Calculated properties

* monoclinic Fe6Mn (space group C2/m): DFT (LDA) (remark: not the ground state) calculated bandgap energy 0.00 eV
* orthorhombic CuMnS4Zr (space group Imma): mBEEF magnetic moment per atom 0.57 Bohr magnetons per atom
* orthorhombic AlTeZr3 (space group Cmcm): PET-OMAD-S (machine-learned potential) minimum optical phonon frequency ω_min at the Γ point (imaginary modes negative) 29.52 cm⁻¹
* monoclinic RhSn (space group C2/m): PET-OMat-S (machine-learned potential) atomic volume 17.8 Å³/atom [observed: RhSn (P213): volume = 16.90 Å³/atom (diffraction)]